First-principles data

## Pd3Sn [Fm-3m]
HSEsol results
atomic volume: 15.6 Å³/atom
lab value: Pd3Sn (Pm-3m): volume 15.71 Å³/atom (diffraction)

## C2H6Cl5SeTa [Cmc2_1], -1% (001) biaxial strain
PET-OMat-S+D3(BJ) (machine-learned potential) results
atomic volume: 17.1 Å³/atom